First-principles data

manganese diboride (R-3m) by r²SCAN → volume per atom 8.0 Å3/atom [measured: MnB2 (P6/mmm): volume = 7.93 Å³/atom (diffraction)]
LiZnSbO4 (Imma) by r²SCAN → volume per atom 11.5 Å3/atom
LiCaSi (Immm) by r²SCAN → volume per atom 21.5 Å3/atom
ThOsPN (P4/nmm), no spin by r²SCAN → volume per atom 17.3 Å3/atom